{"formula": "CrB-type NbB", "sg": "Cmcm", "case": "biaxially strained by +0.75% in the (001) plane", "observed": "unstrained NbB (Cmcm): band gap 0 eV (a metal, no gap)", "xc": "AM05", "calculated band gap [eV]": 0.00}
{"formula": "cubic Co1 P1 Te1", "sg": "P2_13", "xc": "HSE06", "mean electron effective mass [m_e]": 1.47}
{"formula": "tetragonal Al1 Cu4 La5", "sg": "P4/mmm", "xc": "PBEsol", "formation energy [eV/atom]": -0.13}
{"formula": "rhombohedral C1 In2 O1", "sg": "R-3m", "xc": "PET-MAD-S 1.6 (machine-learned potential)", "volume [Å³/atom]": 14.8}
{"formula": "monoclinic Ga1 Nb1 O4", "sg": "C2/m", "case": "ε_[100] = -0.75%, uniaxial", "xc": "PET-OMat-S (machine-learned potential)", "energy relative to the unstrained cell [meV/atom]": 0.341, "uniaxial stress, positive in tension [GPa]": -1.100}
{"formula": "rhombohedral Co1 Ge1 Ir1 Si3", "sg": "R3m", "xc": "r2SCAN-L", "calculated band gap [eV]": 0.00}
{"formula": "monoclinic Ba1 Sr2 Te4 Zn1", "sg": "P2/m", "xc": "WC", "hole mass (harmonic mean over directions) [m_e]": 0.213}
{"formula": "orthorhombic As1 Cu3 Te4", "sg": "Pmn2_1", "xc": "PBEsol", "volume [Å³/atom]": 25.8}